Computed values

Task: estimate the vdW-DF2 result for K4ZnSb2 (R-3m, rhombohedral) (remark: without LO-TO splitting).
Answer: maximum zone-center phonon frequency (no LO-TO splitting) 244 cm⁻¹

Q: What does DFT (r2SCAN) give for HfVTi2N4 (Cmmm, orthorhombic)?
A: The E_form is -1.7 eV/atom.

Q: What does DFT (PBEsol) give for YTa3Al8 (R3m, rhombohedral)?
A: The elastic stiffness constant C33 is 199.0 GPa, the elastic stiffness constant C44 is 94.80 GPa, the ν_VRH is 0.229, the longitudinal acoustic velocity (polycrystalline average) is 5.797 km s⁻¹, the polycrystalline shear wave velocity is 3.438 km s⁻¹ and the Debye temperature from elastic constants is 445.6 K.

Task: estimate the DFT (LDA) result for AlAsS4 (I-4, tetragonal) (remark: doubtful: it relaxed to a cell whose proportions differ from the given one's by over 8%).
Answer: atomic volume 22 Å³/atom

Q: What does hybrid DFT (HSE06) give for vacancy-ordered double perovskite cesium hafnium iodide?
A: The atomic volume is 47 Å³/atom.
As measured, it has a volume of 43.46 Å³/atom (diffraction).

Task: estimate the PET-OMAD-S (machine-learned potential) result for NbZr5C6 (P-3m1, trigonal).
Answer: lowest q = 0 optical phonon frequency ν_opt (minus sign if imaginary) 95.16 cm⁻¹

Q: What does hybrid DFT (HSE06) give for Li2SnGeSe3S (Cm, monoclinic) ((100) biaxial strain, ε = -0.8%)?
A: The computed E_g^dir is 2.393 eV.

Q: What does r2SCAN+D3(BJ) give for Nb4Si3GeTe4 (I-42m, tetragonal) (remark: without LO-TO splitting)?
A: The maximum zone-center phonon frequency (no LO-TO splitting) is 425 cm⁻¹.

Task: estimate the DFT (r2SCAN) result for RuCu (Amm2, orthorhombic).
Answer: computed bandgap energy 0.0 eV

Q: What does DFT (PBEsol) give for Hf3ZrCN3 (Pm-3m, cubic)?
A: The atomic volume is 12 Å³/atom.

Task: estimate the PET-MAD-S 1.6 (machine-learned potential) result for Rb2AsF5 (I4mm) (remark: without LO-TO splitting).
Answer: maximum zone-center phonon frequency (no LO-TO splitting) 601 cm⁻¹

Task: estimate the DFT (PBEsol) result for NiAu3 (P4/mmm, tetragonal) ((001) biaxial strain, ε = -3%) (remark: without LO-TO splitting).
Answer: maximum zone-center phonon frequency (no LO-TO splitting) 225 cm⁻¹

Task: estimate the hybrid DFT (HSE06) result for ordered CrTe0.75Se1.25 (R3, rhombohedral).
Answer: density of electronic states g(E) within roughly 0.4 eV on either side of the Fermi level 0.240 states/eV per atom, spin polarization P close to the Fermi level 95.67 % and largest single-site spin moment (m_max) 3.647 μB

Q: What does PET-OMat-S (machine-learned potential) give for Cu4SnPbSe6 (Cm)?
A: The lowest q = 0 optical phonon frequency ν_opt (minus sign if imaginary) is 35.99 cm⁻¹.

Task: estimate the DFT (PBEsol) result for Ti3PdAg2 (P4/mmm, tetragonal).
Answer: ρ × λ (directional average) 6.776 10⁻¹⁶ Ω m², resistivity–mean free path product in the basal plane 6.079 10⁻¹⁶ Ω m², c-axis resistivity–mean free path product 8.796 10⁻¹⁶ Ω m², G_VRH 50.77 GPa, Hill-averaged Young's modulus 136.0 GPa and elastic stiffness constant C11 197.9 GPa

Task: estimate the DFT (PBEsol) result for HgGa2S2Se2 (C2, monoclinic) (pressurized to 2 GPa) (remark: without LO-TO splitting).
Answer: maximum zone-center phonon frequency (no LO-TO splitting) 353 cm⁻¹

Q: What does DFT (r2SCAN) give for CaNiSn (P4/nmm, tetragonal)?
A: The unit-cell parameter a is 4.444 Å, the c is 6.801 Å, the density ρ is 5.376 g/cm3 and the mean nearest-neighbour (NN) spacing is 2.740 Å.

Task: estimate the hybrid DFT (HSE06) result for Heusler Co2MnGa (Fm-3m) (+1% biaxial strain in the (111) plane).
Answer: density of electronic states g(E) within roughly 0.2 eV on either side of the Fermi level 0.260 states/eV per atom, spin polarization P close to the Fermi level -4.29 % and largest single-site spin moment (m_max) 4.022 μB
Measurements on unstrained Co2MnGa (L21, Fm-3m) find an ordered moment of 3 μB (for Mn).

Q: What does DFT (LDA) give for ZrZnAg (P4/nmm, tetragonal)?
A: The density of electronic states g(E) within roughly 0.2 eV on either side of the Fermi level is 0.571 states/eV per atom.

Q: What does r2SCAN+D3(BJ) give for GaBr2Cl (P1, triclinic) (remark: without LO-TO splitting)?
A: The maximum zone-center phonon frequency (no LO-TO splitting) is 281 cm⁻¹.

Q: What does DFT (PBEsol) give for NiAs-type VS (P63/mmc) (remark: without LO-TO splitting)?
A: The maximum zone-center phonon frequency (no LO-TO splitting) is 410 cm⁻¹.

Q: What does HSE06+D3(BJ) give for 1T-tin diselenide (P-3m1, trigonal) (uniaxially strained by +3% along [11-20])?
A: The atomic volume is 25 Å³/atom.
Experimentally, unstrained SnSe2 (P-3m1) has a volume of 25.74 Å³/atom (diffraction).

Q: What does WC give for Sr2PdCu (R3m, rhombohedral)?
A: The lowest q = 0 optical phonon frequency ν_opt (minus sign if imaginary) is 74.71 cm⁻¹.

Q: What does hybrid DFT (HSE06) give for Pt3Ni2Au (P4/mmm, tetragonal) (pressurized to 7.5 GPa)?
A: The computed bandgap energy is 0.0 eV.